Simulation summary

Calculations on dolomite-type SrB<sub>2</sub>SnO<sub>6</sub> with DFT-PBEsol yield a calculated smallest direct gap of 4.005 eV.
In the lab, Mn3Ga (cubic D0_3, Fm-3m) shows a saturation moment per atom of 0.133 μB (film, 300 K, on V-buffered MgO, possible atomic disorder). Calculations on cubic Mn<sub>3</sub>Ga [Fm-3m, no. 225] with DFT-PBEsol (remark: not the ground state) yield a magnetic moment of 0.79 Bohr magnetons per atom.
With optB88-vdW, we obtain for cubic PtMg<sub>2</sub> [Fm-3m, no. 225] a N(E) within ~0.2 eV of E<sub>F</sub> of 0.290 states/eV per atom and a Fermi velocity averaged over the Fermi surface of 9.712 10⁵ m/s.
Calculations on cubic CsRbO [F-43m, no. 216] (-0.5% biaxial strain in the (001) plane) with HSE06@PBE yield a calculated smallest direct gap of 3.700 eV.
With SevenNet-l3i5 (machine-learned potential), we obtain for cubic Ru<sub>2</sub>GeSi [Fm-3m, no. 225] a ΔH<sub>f</sub> of -0.41 eV per atom.
With PBE+D3(BJ), we obtain for hexagonal NbMoS<sub>2</sub>Se<sub>2</sub> [P-6m2, no. 187] a calculated density of 5.941 g/cc, a mean nearest-neighbor separation of 2.499 Å, a cell length a of 3.277 Å, a unit cell dimension c of 12.35 Å and a mean distance between the niobium site and the 6 closest atoms of 2.569 Å.
With DFT-PBE, we obtain for monoclinic MnZn<sub>2</sub>Te<sub>3</sub> [Cm, no. 8] (+1.6% uniaxial strain along [100], other dimensions held) a largest on-site spin moment of 4.176 μ_B, an energy relative to the unstrained structure of 1.570 meV per atom and an applied uniaxial stress (σ > 0 for tension) of 1.037 GPa.
With rVV10, we obtain for AlB2N3 [P3m1] a bulk modulus B<sub>0</sub> of 103 GPa.
With PET-OMAD-S (machine-learned potential), we obtain for orthorhombic TiNbRu<sub>2</sub> [Pmma, no. 51] (+2% biaxial strain in the (001) plane) an energy relative to the unstrained structure of 9.990 meV per atom and a ⟨σ<sub>∥</sub>⟩ (tension positive) of 5.254 GPa.
With PBE+D3(BJ), we obtain for hexagonal GaBNP [P-6m2, no. 187] (+2.4% uniaxial strain along [11-20]) a calculated VBM–CBM gap of 0.29 eV.
Calculations on orthorhombic NbV<sub>3</sub>C<sub>2</sub>N<sub>2</sub> [Pmm2, no. 25] (on the lattice of NbW3C2N2) with DFT-PBEsol yield a mean nearest-neighbor separation of 2.160 Å and a mean distance between the vanadium site and the 6 closest atoms of 2.177 Å.
Calculations on tetragonal diplatinum silicide (Pt<sub>2</sub>Si) [I4/mmm, no. 139] with WC yield a N(E) within ~0.2 eV of E<sub>F</sub> of 0.249 states/eV per atom and a Fermi velocity averaged over the Fermi surface of 10.49 10⁵ m/s.
With DFT-PBEsol, we obtain for rhombohedral Nb<sub>3</sub>N<sub>2</sub> [R-3m, no. 166] (on the lattice of Hf3N2) a N(E) within ~0.2 eV of E<sub>F</sub> of 0.499 states/eV per atom.
With PET-OMat-S (machine-learned potential), we obtain for tetragonal CuInSn [I4mm, no. 107] (at 1 GPa) an atomic volume of 20.9 Å³ per atom.
In the lab, RuO2 (P42/mnm) shows a volume of 10.46 Å³/atom (diffraction). With PET-OMat-S (machine-learned potential), we obtain for rutile ruthenium dioxide an atomic volume of 10.6 Å³ per atom.
With BLYP, we obtain for orthorhombic SrLuCuS<sub>3</sub> [Cmcm, no. 63] a ΔH<sub>f</sub> of -1.77 eV per atom.